| compound | space group | case | functional | remark | result | experimental value |
|---|---|---|---|---|---|---|
| In7La3 | Cmmm | - | r²SCAN | - | cell volume per atom 27.7 Å³/atom | - |
| TbCrO4 | I41/amd | - | HSE06, on the structure from r2SCAN+U, of the electrons alone, at long wavelengths | - | optical anisotropy Δn 0.217; index of refraction (n) 2.017 | - |
| RhPd3Sb8 | P2/m | - | r2SCAN+rVV10 | - | ΔE_f -0.39 eV atom⁻¹ | - |
| Ho3GeSe2 | Immm | - | r²SCAN | - | ρ_calc 8.38 g/cm^3; E_compound − E_competing phases -18 meV per atom; DOS at E_F 0.26 per eV per atom | - |
| ZrTiC | C2/m | - | r²SCAN | - | ρ_calc 5.49 g/cm^3; E_compound − E_competing phases 49 meV per atom; E_coh per atom 6.70 eV atom⁻¹; DOS at E_F 0.64 per eV per atom | - |
| VLaN3 | P2_1/c | temperature: 300 | r²SCAN | - | max. principal κ_L (300 K, BTE, r2SCAN) 5.16 W/m·K; Tr(κ_L)/3 of the isotopically pure material at room temperature (BTE, r2SCAN functional) 4.32 W/m·K; Γ_4ph/Γ_total of heat-carrying phonons at room temperature (r2SCAN, BTE) 4.7 %; MFP below which phonons contribute 50% of κ_lat at room temperature (r²SCAN, BTE) 47.2 nm; κ_ph,a (300 K, r2SCAN BTE) 4.42 W/m·K; b-axis lattice thermal conductivity at room temperature from the Boltzmann transport equation with r2SCAN 3.62 W/m·K | - |
| Li2NiMnTi2O8 | C2/m | - | Boltzmann equation in r2SCAN+U | without scattering by spins | κ_lat anisotropy ratio (max/min) at room temperature from BTE calculations using r2SCAN with a Hubbard U correction 1.80; lattice thermal conductivity along the least conductive direction at room temperature (BTE, r2SCAN+U) 5.82 W/m·K; Tr(κ_ph)/3 at room temperature from the phonon Boltzmann equation at the r2SCAN+U level 7.81 W/m·K; average lattice thermal conductivity at room temperature for a grain size of 50 nm (r2SCAN+U) 4.9 W/m·K | - |
| ZrSc2N3 | I4/mmm | - | r²SCAN | - | cell volume per atom 11.6 Å³/atom | - |
| Zr4N | P-3m1 | - | r²SCAN | - | cell volume per atom 19.2 Å³/atom | - |
| Bi3AsSe3 | P21/m | - | HSE06 | - | computed energy band gap 0.89 eV | - |
| V3SrO8 | C2/m | - | r2SCAN+U | - | ρ_calc 3.62 g/cm^3; E_compound − E_competing phases 10 meV per atom | - |
| Ga4CdSb4Se | R3m | - | HSE06 | - | computed energy band gap 0.69 eV | - |
| SrIn2P2 | P63/mmc | - | r2SCAN+rVV10 | - | ρ_calc 4.83 g/cm^3; E_compound − E_competing phases -72 meV per atom; E_coh per atom 3.65 eV atom⁻¹ | - |
| Pt5Pd4 | I4/mmm | - | r2SCAN+rVV10 | the magnetic order is undecided | largest atom-resolved magnetic moment 0.31 Bohr magnetons; magnetization 0.19 T; abs(P(E_F)) 20 %; ferromagnetic stabilization energy relative to the lowest competing magnetic order 1 meV per magnetic atom | - |
| Ni2YGe2 | I4/mmm | - | r2SCAN+rVV10 | - | average interband ε_2 from 800 to 2500 nm 23.4; volume-normalized absorption cross-section of a small spherical particle in water, averaged over λ = 700–1350 nm 8.6 μm² per μm³; volume-normalized absorption cross-section of a small spherical particle in water, averaged over λ = 400–700 nm 19.8 μm² per μm³ | - |
| Ir9Tm2B6 | P6/mmm | - | r²SCAN | - | TDDFT absorption depth at 30.4 nm 12.1 nm; TDDFT absorption depth at 58.4 nm 5.9 nm; R(30.4 nm) from TDDFT 2.58 %; R(58.4 nm) from TDDFT 20.2 % | - |
| Ca3AsP2 | P-62m | - | HSE06+D3 | - | cell volume per atom 23.6 Å³/atom | - |
| orthorhombic Sr2Si | - | - | HSEsol, of the electrons alone, at long wavelengths | - | optical anisotropy Δn 0.113; index of refraction (n) 3.507 | - |
| MoSr3O6 | R-3 | - | HSE06 | - | computed smallest direct band-gap energy E_g,dir 3.92 eV | - |
| NbBi6O12 | R-3 | - | r²SCAN | - | photon-energy span of the hyperbolic band 0.13 eV; metric chroma (C*) 4; lightness L* 49; colour coordinate a* -2; colour coordinate b* -4; lowest of the three principal plasma energies 0.95 eV | - |
| RuNiF6 | R-3 | - | r2SCAN+U+rVV10 | - | bulk modulus B 52 GPa | - |
| ZnInGaO4 | P21/m | - | HSE06 | - | computed energy band gap 2.86 eV | ZnInGaO4 (R-3m): band gap = 3.27 eV (powder, optical gap) |
| GaGeO3 | P-31m | temperature: 300 | Boltzmann equation in the hybrid HSE06 | - | mean phonon thermal conductivity at room temperature from Boltzmann transport with the HSE06 hybrid functional 37.37 W/m·K; HSE06 lattice thermal conductivity along the least conductive direction at room temperature 23.7 W/m·K; lattice thermal conductivity anisotropy ratio κ_max/κ_min at room temperature (BTE, HSE06) 1.87; average phonon linewidth as a percentage of frequency at room temperature from a BTE calculation at the HSE06 level 0.96 %; fractional contribution of the wave-like channel to κ_ph at room temperature (BTE, HSE06 force constants) 0.98 % | - |
| ZrSeS2 | P2_1/m | (0 0 1) surface plane | r2SCAN+rVV10 | - | surface energy γ 0.16 J/m^2 | - |